Simulation summary

Cu2SeBr2 [Pmmm] was studied in r²SCAN+D4, where its near-Fermi-level density of states (DOS, window half-width ≈ 0.2 eV) equals 0.843 states/eV per atom.
Within r2SCAN, CoPt3Si4 [Pm] (+1.5% (001) biaxial strain) is found to have a near-Fermi-level density of states (DOS, window half-width ≈ 0.2 eV) of 0.256 states/eV per atom, a strain energy of 6.593 meV atom⁻¹ and an average in-plane stress (tensile positive) of 4.856 GPa.
Within PBE, Si3C [R3m] (uniaxial strain ε = -1% along [0001]) is found to have a near-Fermi-level density of states (DOS, window half-width ≈ 0.2 eV) of 0.178 states/eV per atom, an average Fermi velocity of 6.151 10⁵ m/s and an axial stress under uniaxial loading (tensile positive) of -2.528 GPa.
Within r²SCAN+D3(BJ), Ga2Se2Te [R-3m] is found to have a near-Fermi-level density of states (DOS, window half-width ≈ 0.2 eV) of 0.256 states/eV per atom.
Within revPBE, ordered HfVSi1.5Ge0.5 [Pm] (+2.4% (001) biaxial strain) is found to have a near-Fermi-level density of states (DOS, window half-width ≈ 0.2 eV) of 0.604 states/eV per atom.
As measured, CoPb2TeO6 (P21/c) has an ordered moment of 2.43 μB (for Co, at 5 K, by neutron diffraction, on a powder). Within PBE, CoPb2TeO6 [Fm-3m] (+3% biaxial (001) strain at constant perpendicular cell length) (remark: not the ground state) is found to have a near-Fermi-level density of states (DOS, window half-width ≈ 0.2 eV) of 0.591 states/eV per atom, a spin polarization around the Fermi energy of -98.83 %, a largest on-site spin moment of 2.552 μ_B and an average in-plane stress (tensile positive) of 5.985 GPa.
W2MoN3 [Amm2] was studied in r2SCAN, where its near-Fermi-level density of states (DOS, window half-width ≈ 0.2 eV) equals 0.504 states/eV per atom.
ZrTi2VSi4 [Pmmm] (under 3 GPa) was studied in r2SCAN, where its near-Fermi-level density of states (DOS, window half-width ≈ 0.2 eV) equals 0.529 states/eV per atom.
Within PBE, RuMnSe4 [Cmmm] is found to have a near-Fermi-level density of states (DOS, window half-width ≈ 0.2 eV) of 0.798 states/eV per atom, a spin polarization around the Fermi energy of 19.05 % and a largest on-site spin moment of 2.980 μ_B.
rock-salt hafnium mononitride [Fm-3m] (+2.4% (001) biaxial strain) was studied in PBE, where its near-Fermi-level density of states (DOS, window half-width ≈ 0.2 eV) equals 0.307 states/eV per atom and its average Fermi velocity equals 10.60 10⁵ m/s.
RhPtAl2 [P4/mmm] was studied in LDA (VWN), where its near-Fermi-level density of states (DOS, window half-width ≈ 0.2 eV) equals 0.390 states/eV per atom and its average Fermi velocity equals 5.938 10⁵ m/s.
Within LDA, WSnS2Te2 [P-6m2] (at 6 GPa) is found to have a near-Fermi-level density of states (DOS, window half-width ≈ 0.2 eV) of 0.376 states/eV per atom.
Zr3Sn [Fm-3m] (uniaxial strain ε = +3% along [111]) was studied in PBE, where its near-Fermi-level density of states (DOS, window half-width ≈ 0.2 eV) equals 1.477 states/eV per atom, its average Fermi velocity equals 2.164 10⁵ m/s, its strain energy equals 6.964 meV atom⁻¹ and its axial stress under uniaxial loading (tensile positive) equals 3.250 GPa.
Within rev-vdW-DF2, MoTi2Se6 [C2/m] (on the lattice of MoSn2Se6) is found to have a near-Fermi-level density of states (DOS, window half-width ≈ 0.2 eV) of 0.544 states/eV per atom, a spin polarization around the Fermi energy of 62.12 % and a largest on-site spin moment of 1.597 μ_B.
MoSiC2 [P63mc] (+1% biaxial strain in the (0001) plane) was studied in PBEsol, where its near-Fermi-level density of states (DOS, window half-width ≈ 0.2 eV) equals 0.341 states/eV per atom, its strain energy equals 3.268 meV atom⁻¹ and its average in-plane stress (tensile positive) equals 4.617 GPa.
Within PBE+D3(BJ), LiHgB2C2 [P-3m1] (under 6 GPa) is found to have a near-Fermi-level density of states (DOS, window half-width ≈ 0.2 eV) of 0.239 states/eV per atom.
CoNiGeSi [Pmm2] (+2.4% biaxial (010) strain at constant perpendicular cell length) was studied in PBEsol, where its near-Fermi-level density of states (DOS, window half-width ≈ 0.2 eV) equals 0.452 states/eV per atom, its average Fermi velocity equals 3.448 10⁵ m/s, its spin polarization around the Fermi energy equals -40.20 %, its largest on-site spin moment equals 0.365 μ_B, its strain energy equals 13.71 meV atom⁻¹ and its average in-plane stress (tensile positive) equals 8.481 GPa.
Within optB88-vdW, Sn4SiGe3 [Cm] (+3% biaxial strain in the (001) plane, other dimensions held) is found to have a near-Fermi-level density of states (DOS, window half-width ≈ 0.2 eV) of 0.126 states/eV per atom, a strain energy of 16.98 meV atom⁻¹ and an average in-plane stress (tensile positive) of 2.767 GPa.
Within r2SCAN, CoAl2Cu [P-6m2] is found to have a near-Fermi-level density of states (DOS, window half-width ≈ 0.2 eV) of 0.500 states/eV per atom, an average Fermi velocity of 4.442 10⁵ m/s, a spin polarization around the Fermi energy of -18.63 % and a largest on-site spin moment of 0.891 μ_B.
rock-salt ZnS [Fm-3m] was studied in PBE+D3(BJ) (remark: doubtful), where its near-Fermi-level density of states (DOS, window half-width ≈ 0.2 eV) equals 0.119 states/eV per atom.
Ti3Pd3GeSi2 [P-62m] (-2.4% (0001) biaxial strain) was studied in r2SCAN, where its near-Fermi-level density of states (DOS, window half-width ≈ 0.2 eV) equals 0.514 states/eV per atom, its strain energy equals 15.34 meV atom⁻¹ and its average in-plane stress (tensile positive) equals -6.918 GPa.
Within LDA, ScB3N4 [Imm2] is found to have a near-Fermi-level density of states (DOS, window half-width ≈ 0.2 eV) of 0.203 states/eV per atom.
Within PBE+D4, Cu2NCl [C2] is found to have a near-Fermi-level density of states (DOS, window half-width ≈ 0.2 eV) of 0.424 states/eV per atom and an average Fermi velocity of 3.622 10⁵ m/s.
Within PBEsol, HfNbN2 [P4/mmm] (uniaxial strain ε = -1% along [100]) is found to have a near-Fermi-level density of states (DOS, window half-width ≈ 0.2 eV) of 0.418 states/eV per atom and an axial stress under uniaxial loading (tensile positive) of -2.756 GPa.
Ag3Cd [Pnnm] was studied in PBE, where its near-Fermi-level density of states (DOS, window half-width ≈ 0.2 eV) equals 0.285 states/eV per atom.
Within LAK, ordered Zr0.5Ti0.5WSi2 [Pmm2] is found to have a near-Fermi-level density of states (DOS, window half-width ≈ 0.2 eV) of 0.383 states/eV per atom.
A two-dimensional structure of MoVS3Te (under an in-plane biaxial strain of +1.2%) was studied in PBEsol, where its near-Fermi-level density of states (DOS, window half-width ≈ 0.2 eV) equals 0.605 states/eV per atom, its largest on-site spin moment equals 0.000 μ_B, its strain energy equals 2.770 meV atom⁻¹ and its average in-plane stress σ_2D (+ tensile, − compressive) equals 1.376 N/m.
δ-AuSn [P63/mmc] was studied in PBEsol, where its near-Fermi-level density of states (DOS, window half-width ≈ 0.2 eV) equals 0.312 states/eV per atom and its average Fermi velocity equals 11.57 10⁵ m/s.
MnP-type NiSi [Pnma] (+3% biaxial strain in the (001) plane) was studied in WC, where its near-Fermi-level density of states (DOS, window half-width ≈ 0.2 eV) equals 0.269 states/eV per atom.
Within PBE+D3(BJ), TaMoS2Se2 [P3m1] (under 1.5 GPa) is found to have a near-Fermi-level density of states (DOS, window half-width ≈ 0.2 eV) of 0.437 states/eV per atom.
delta′-dititanium nitride (-2.4% (001) biaxial strain) was studied in LDA, where its near-Fermi-level density of states (DOS, window half-width ≈ 0.2 eV) equals 0.382 states/eV per atom.
Li4CaMgSi2 [R3m] (-1% (0001) biaxial strain) was studied in PBEsol, where its near-Fermi-level density of states (DOS, window half-width ≈ 0.2 eV) equals 0.192 states/eV per atom, its strain energy equals 0.858 meV atom⁻¹ and its average in-plane stress (tensile positive) equals -0.658 GPa.